Computed values

## monoclinic Ge [P2₁]
DFT-r2SCAN results
cell volume per atom: 20.9 Å³/atom
experimental value: Ge (Fd-3m): volume = 22.63 Å³/atom (diffraction)

## rhombohedral PtMgSr₃O₆ [R3̄c]
DFT-r2SCAN results
cell volume per atom: 13.5 Å³/atom
experimental value: volume = 13.56 Å³/atom (293 K, diffraction)